DFT results

Measurements on Sb2S3 (Pnma) find a band gap of 1.62 eV. Within DD-RSH-CAM, stibnite Sb2S3 [Pnma] is found to have a theoretical largest gap near E_F of 1.832 eV and a theoretical occupied-unoccupied gap of 1.832 eV.
A neutral indium-on-thallium antisite defect (In(Tl)) in K2TlInO4 (potassium thallium indium oxide) [P2/m, #10] (32-atom host supercell) was studied in HSE06, where its theoretical largest gap near E_F equals 2.703 eV and its theoretical occupied-unoccupied gap equals 2.703 eV.
A neutral arsenic-on-gallium antisite defect (As(Ga)) (site 1 of 4) in Ga7As6Sb [Imm2, #44] (28-atom host supercell) was studied in HSE06, where its theoretical largest gap near E_F equals 0.403 eV and its theoretical occupied-unoccupied gap equals 0.403 eV.
In experiments on undoped MgMoO4 (C2/m), the band gap is 4.97 eV (single crystal, optical absorption edge). Within PBEsol, iridium at the magnesium position (Ir(Mg)) in wolframite-type MgMoO4 (1 out of 4) (remark: doubtful: the moment doesn't fit the electron count, so bands are partly filled on this k-mesh) is found to have a theoretical largest gap near E_F of 1.017 eV and a theoretical occupied-unoccupied gap of 0.000 eV.
Within PBEsol, tungsten at the vanadium position (W(V)) in InVO4-V (1 out of 4) is found to have a theoretical largest gap near E_F of 1.977 eV and a theoretical occupied-unoccupied gap of 0.000 eV.
Ba4Zr3O10 (barium zirconium oxide) [I4/mmm, #139] was studied in PBEsol, where its theoretical largest gap near E_F equals 3.153 eV and its theoretical occupied-unoccupied gap equals 3.153 eV.
Phosphorus at the sulfur position (P(S)) in CdZn3S2Se2 [P-4m2, #115] (1 out of 8) was studied in HSE06, where its theoretical largest gap near E_F equals 1.956 eV and its theoretical occupied-unoccupied gap equals 0.000 eV.
A neutral Hg vacancy in CdHgGeSe4 [I-4] (35-atom cell) was studied in HSE06 (remark: doubtful), where its theoretical largest gap near E_F equals 1.071 eV.
Zn3S2Se [Pm] was studied in HSE06, where its theoretical largest gap near E_F equals 2.863 eV and its theoretical occupied-unoccupied gap equals 2.863 eV.
Within HSE06, Zn substituting for Al in Ga3AlPSb3 [Pmm2] (1 in 4) is found to have a theoretical largest gap near E_F of 0.627 eV and a theoretical occupied-unoccupied gap of 0.000 eV.
Experimentally, undoped GeO2 (rutile, P42/mnm) has a band gap of 4.68 eV. Lead at the germanium position (Pb(Ge)) in tetragonal GeO2 (12.5% Pb doping) was studied in HLE16, where its theoretical largest gap near E_F equals 1.346 eV and its theoretical occupied-unoccupied gap equals 1.346 eV.
Fr2VOF5 [I4mm, #107] was studied in DD-RSH-CAM, where its theoretical largest gap near E_F equals 8.447 eV and its theoretical occupied-unoccupied gap equals 8.447 eV.